First-principles data

When InAl4P5 in R3m (+1% biaxial strain in the (0001) plane) is calculated with r²SCAN, the lattice constant a is 3.967 Å, the lattice constant c is 47.95 Å, the density is 2.879 g/cm³, the mean distance to the nearest neighbour is 2.383 Å, the shortest distance from In to its first shell of neighbours is 2.491 Å and the longest distance from In to its first shell of neighbours is 2.554 Å.
We ran r²SCAN on delafossite AgInO2 in R-3m (-3% uniaxial strain along [11-20]) and found that its energy relative to the unstrained cell is 6.195 meV/atom and its uniaxial stress, positive in tension is -4.555 GPa.
We ran r²SCAN+SOC on monoclinic tantalum titanium silicide TaTiSi4 in No. 12 (on the lattice of ZrTiSi4) and found that its density of states within about 0.2 eV of the Fermi level is 0.385 states/eV per atom.
When tetragonal yttrium titanium niobium germanide YTiNb2Ge2 in No. 99 is calculated with GGA-PBEsol, the resistivity times mean free path, ρλ (along c) is 19.79 10⁻¹⁶ Ω m².
When monoclinic ordered CdS0.5Se0.25Te0.25 in No. 8 is calculated with optB88-vdW (remark: doubtful: the gap is so narrow that the bands may be inverted), the mean electron effective mass is 0.06 m_e.
We ran optB88-vdW on tetragonal yttrium hafnium nitride YHf2N3 in No. 139 and found that its formation energy is -2.05 eV/atom.
When monoclinic rubidium silver thallium iodide Rb2AgTlI4 in No. 10 is calculated with AK13 (remark: doubtful), the mean electron effective mass is 1.81 m_e.
We ran HSEsol on monoclinic sodium lanthanum ruthenium oxide NaLa2RuO6 in No. 12 (remark: not the ground state) and found that its lowest optical phonon at the zone centre (negative if imaginary) is 87.51 cm⁻¹.
When monoclinic O7Si2SrZr in No. 5 (-1% biaxial strain in the (001) plane) is calculated with HSEsol, the calculated band gap is 6.47 eV.
We ran vdW-DF on 2H-tungsten diselenide (at 0.5 GPa) and found that its volume is 22.9 Å³/atom. As measured, WSe2 (P63/mmc) at ambient pressure has a volume of 20.15 Å³/atom (diffraction).
When HgZn2SSe2 in Imm2 is calculated with r²SCAN, the mean electron effective mass is 0.09 m_e.
When HfZrSi in P4/nmm is calculated with DFT-LDA, the calculated band gap is 0.00 eV.
When CuAg4Sn in C2/m is calculated with r²SCAN+rVV10, the formation energy is 0.07 eV/atom.
We ran GGA-PBEsol on hexagonal ruthenium monoboride in No. 194 and found that its resistivity from phonons at 300 K (in the basal plane) is 6.256 μΩ cm, its resistivity from phonons at 300 K (along c) is 35.25 μΩ cm, its electron-phonon coupling constant λ is 0.255 and its electrons' mean free path at 300 K is 13.30 nm.
We ran PET-OMAD-S (machine-learned potential) on tetragonal yttrium zinc germanide YZn2Ge in No. 123 (+2.4% biaxial strain in the (001) plane, other dimensions held) (remark: without LO-TO splitting) and found that its highest zone-center phonon frequency is 207 cm-1.
When ZnSiN2 in R-3m (at 8 GPa) is calculated with HSE06@PBE, the calculated band gap is 3.86 eV.
When monoclinic gallium antimonate in No. 12 is calculated with r²SCAN (remark: doubtful), the hole mass (harmonic mean over directions) is 6.124 m_e.
When cubic potassium silver rhodium fluoride K2AgRhF6 in No. 225 is calculated with rev-vdW-DF2, the volume is 16.2 Å³/atom.
We ran GGA-PBEsol on monoclinic potassium gold chloride K5AuCl4 in No. 12 and found that its transverse speed of sound in a polycrystal is 1.776 km/s and its elastic Debye temperature is 186.3 K.
When trigonal CdSe2Te4Zn5 in No. 156 is calculated with MVS, the hole mass (harmonic mean over directions) is 0.391 m_e.
We ran DFT-LDA on Sn2Pb5Si in R3m (remark: doubtful: the cell and its end members may not have kept one structure) and found that its energy of mixing from SnSi3 and SnPb3 in the R3m structure is 79.46 meV/atom.
When rhombohedral rubidium hexafluororuthenate(V) in No. 166 is calculated with GGA-PBEsol, the volume is 16.7 Å³/atom.
When orthorhombic intermetallic Ta3Mn in No. 65 (on the lattice of W3Mn) is calculated with PET-OMat-S (machine-learned potential) (remark: without LO-TO splitting), the highest zone-center phonon frequency is 284 cm-1.
When rhombohedral InO3Sb in No. 160 is calculated with GGA-PBEsol, the elastic constant C13 is 39.47 GPa, the elastic constant C33 is 93.49 GPa, the elastic constant C44 is 16.46 GPa, the Poisson's ratio (Hill average) is 0.360, the longitudinal speed of sound in a polycrystal is 4.307 km/s and the transverse speed of sound in a polycrystal is 2.014 km/s.
When rhombohedral BrH3S in No. 160 is calculated with HSE06+D3, the volume is 15.8 Å³/atom.
When monoclinic Se4Te3Y4 in No. 12 is calculated with r²SCAN, the mean distance from Se to its 4 nearest neighbours is 2.854 Å.
When orthorhombic BrS in No. 41 (at 2 GPa) is calculated with HSE06+D3 (remark: without LO-TO splitting), the highest zone-center phonon frequency is 564 cm-1.
When cubic intermetallic Hg3Cu in No. 221 is calculated with r²SCAN+SOC, the density of states within about 0.4 eV of the Fermi level is 0.344 states/eV per atom.
When tetragonal diplatinum silicide in No. 139 is calculated with HSE, the volume is 15.3 Å³/atom. In experiments on it, the volume is 15.49 Å³/atom (diffraction).
We ran GGA-PBEsol on tetragonal intermetallic SrAu4ZnIn in No. 119 and found that its calculated band gap is 0.00 eV.
When BeZn4S3Se2 in R3m is calculated with GGA-PBEsol (remark: without LO-TO splitting), the highest zone-center phonon frequency is 590 cm-1.
When monoclinic B3InP2Sb2 in No. 5 is calculated with r²SCAN, the formation energy is 0.16 eV/atom.